Crystal, Symmetry, System, Functional, Remark, Volume [Å^3/atom], measured
CoCuZn4Hg4, No. 35, -, SevenNet-0 (machine-learned potential), -, 20.9, -
KNa4AuSb2, No. 166, -, SevenNet-0+D3(BJ) (machine-learned potential), -, 27.5, -
TiZr2Se6, No. 71, -, MACE-MPA-0 (machine-learned potential), -, 22.6, -
Zn2InAl3O8, No. 8, -, MACE-MPA-0 (machine-learned potential), -, 10.8, -
ordered Sn0.75Si0.25Se2, No. 164, "(0001) biaxial strain, ε = -2.25%", PBE+D3(BJ), -, 23.7, -
rock-salt SrS, No. 225, "ε_[001] = +3%, uniaxial", DFT (r2SCAN), -, 28.2, unstrained SrS (Fm-3m): volume 27.27 Å³/atom (diffraction)
MoW2O9, Cmmm, -, DFT (r2SCAN), -, 14.9, -
fcc Ir, Fm-3m, at 10 GPa, DFT-PBEsol, -, 13.7, Ir (Fm-3m) at ambient pressure: volume 14.15 Å³/atom (diffraction)
NaLaTi2O6, No. 123, -, DFT-PBEsol, -, 11.6, -
zinc-blende SiGe, F-43m, -, GFN1-xTB (tight binding), -, 23.1, -
SiO2, No. 15, "ε_[001] = -0.8%, uniaxial", DFT-PBEsol, -, 14.9, unstrained SiO2 (C2/c): volume 17.22 Å³/atom (diffraction)
Cd6ZnSTe6, No. 8, "(100) biaxial strain, ε = +1%", PET-OMat-S+D3(BJ) (machine-learned potential), -, 32.5, -
LiO4I, No. 88, -, DFT-PBE, doubtful, 14.9, LiO4I (P21/c): volume 14.40 Å³/atom (diffraction)
Hg3Zn3OTe5, No. 156, -, DFT-PBEsol, -, 28.4, -
C15 ZrZn2, Fd-3m, -, DFT (LDA), -, 15.6, volume 16.86 Å³/atom (diffraction)
In3PAsSb, No. 156, -, DFT-PBE, -, 30.7, -